First-principles data

NaLiZnTe2 (P3m1) by DFT (PBEsol) => cell volume per atom 25.6 Å^3/atom
tetragonal Al₅As₂Sb₃ (I4̄m2) by PET-OMAD-S (machine-learned potential) => lowest optical phonon frequency at Γ (imaginary shown as negative) 52.42 cm-1, average lattice thermal conductivity at 300 K 22.79 W m⁻¹ K⁻¹, lattice thermal conductivity perpendicular to the c axis at 300 K 26.48 W m⁻¹ K⁻¹, mean phonon thermal conductivity κ_ph at 300 K, excluding phonon-isotope scattering 23.05 W m⁻¹ K⁻¹
Ni2Ge (P63/mmc), -0.5% biaxial strain in the (11-20) plane by HSE06 hybrid DFT => lowest optical phonon frequency at Γ (imaginary shown as negative) 96.23 cm-1
tetragonal BaO₄Pb₃ (I4mm), on the lattice of SrPb3O4 by DD-RSH-CAM => theoretical minimum direct energy gap 3.833 eV
tetragonal Ga₃N₄Y (I4̄2m), on the lattice of InGa3N4 by DFT (PBEsol) => static ε_r 11.6
orthorhombic copper(I) dicyanamide (Cmcm), +2% biaxial strain in the (010) plane by rVV10 (remark: doubtful: it relaxed to a cell whose proportions differ from the given one's by over 8%) => E(ε) − E(0) 1.797 meV atom⁻¹, average in-plane normal stress (+ tensile, − compressive) 1.239 GPa
HgTe (F-43m), +2% uniaxial strain along [111] by r2SCAN meta-GGA => E(ε) − E(0) 2.274 meV atom⁻¹, uniaxial stress σ (positive in tension) 1.047 GPa
cubic Co₃Si (Pm3̄m), -0.75% biaxial strain in the (111) plane by DFT (PBEsol) => density of states within about 0.2 eV of the Fermi energy 1.363 states/eV per atom, average band velocity magnitude at E_F 1.950 10⁵ m/s, spin polarisation in the vicinity of the Fermi level -32.40 %, largest local spin magnetic moment μ_spin 0.351 μ_B, E(ε) − E(0) 2.041 meV atom⁻¹, average in-plane normal stress (+ tensile, − compressive) -4.487 GPa
trigonal CSi₅ (P3m1), -1.6% biaxial strain in the (0001) plane by HSE06 hybrid DFT => cell volume per atom 16.2 Å^3/atom
tetragonal P₂Ru₂Y (I4/mmm), on the lattice of ScRu2P2 by DFT (PBEsol) (remark: without LO-TO splitting) => highest phonon wavenumber at q = 0 (without LO–TO splitting) 507 cm-1
VMo (Cmmm) by HSEsol => theoretical bandgap 0.00 eV
triclinic AgBaNaSSnTe₃ (P1) by DFT (PBEsol) (remark: doubtful) => average ε_∞ 8.949, n_avg (long-wavelength limit, mean over directions) 2.992
tetragonal In₂NiPdTi₂Zn₂ (P4̄m2) by DFT-LDA => density of states within about 0.2 eV of the Fermi energy 0.539 states/eV per atom
Sc3InAl2N6 (P-3m1) by DFT (PBEsol) => θ_D^el 769.4 K
rhombohedral CaCoHP (R3̄m) by AM05 => density of states within about 0.2 eV of the Fermi energy 0.738 states/eV per atom
rhombohedral Al₃As₄B₂N (R3m) by SOGGA => density of states within about 0.2 eV of the Fermi energy 0.167 states/eV per atom
monoclinic CaMgS₃Sr (C2/c) by AK13 => average ε_∞ 4.082, n_avg (long-wavelength limit, mean over directions) 2.020
MgIrAgAl (F-43m) by HSE06 hybrid DFT => lowest optical phonon frequency at Γ (imaginary shown as negative) 110.5 cm-1
monoclinic Na₂SSe₃SiSr (Cm) by r2SCAN meta-GGA => formation energy per atom -1.39 eV/atom
tetragonal CuScZr₄ (P4/mmm) by HSE06 hybrid DFT => theoretical bandgap 0.00 eV
Ni6Ga4AlSn (I4/mmm) by rMS-RPBEl (remark: doubtful: it includes the strain energy of another functional's geometry) => formation energy per atom -0.40 eV/atom
orthorhombic CuMo₃ (Immm) by r2SCAN meta-GGA => density of states within about 0.2 eV of the Fermi energy 0.743 states/eV per atom, average band velocity magnitude at E_F 4.225 10⁵ m/s, ħω_p (directional average) 5.492 eV, bulk resistivity × MFP, directional mean 8.465 10⁻¹⁶ Ω m²
monoclinic Al₂Cu₂S₂SeTe (Cm) by MACE-MPA-0 (machine-learned potential) => formation energy per atom -0.50 eV/atom
trigonal CaS₃Sr₂ (P3̄m1) by DFT (PBEsol) (remark: without LO-TO splitting) => highest phonon wavenumber at q = 0 (without LO–TO splitting) 289 cm-1
hexagonal AlAsC₂Ti₄ (P6̄m2) by MS2 => density of states within about 0.2 eV of the Fermi energy 0.540 states/eV per atom
orthorhombic dicadmium stannate by HSE06 hybrid DFT => unit-cell edge length a 5.568 angstrom, lattice parameter b 9.970 angstrom, cell parameter along the c axis 3.194 angstrom, crystal density 7.633 g cm⁻³, mean distance to the closest neighbouring atom 2.123 angstrom, shortest center-to-vertex distance in the Sn coordination polyhedron 2.047 angstrom; vs measured: a = 5.546, b = 9.888, c = 3.193 Å (diffraction, on the paper's own axes)
rock-salt ScN (Fm-3m), +4.5% uniaxial strain along [111], other dimensions held by HSE06 hybrid DFT => lowest optical phonon frequency at Γ (imaginary shown as negative) 263.4 cm-1
tetragonal CdCu₂S₄Ti (I4̄2m) by r2SCAN meta-GGA => effective mass of electrons 0.86 m_0
rhombohedral Cl₆CsInK₂ (R3), +2% biaxial strain in the (0001) plane, other dimensions held by HSE06 hybrid DFT => theoretical bandgap 5.15 eV
tetragonal Hf₂OTi₂ (P4/mmm), +1% uniaxial strain along [110] by r2SCAN meta-GGA => cell volume per atom 16.2 Å^3/atom
Ruddlesden-Popper dibarium stannate (I4/mmm) by DFT (PBEsol) => static ε_r 20.0
rhombohedral HfN₂Zn (R3̄m) by r2SCAN meta-GGA => cell volume per atom 11.1 Å^3/atom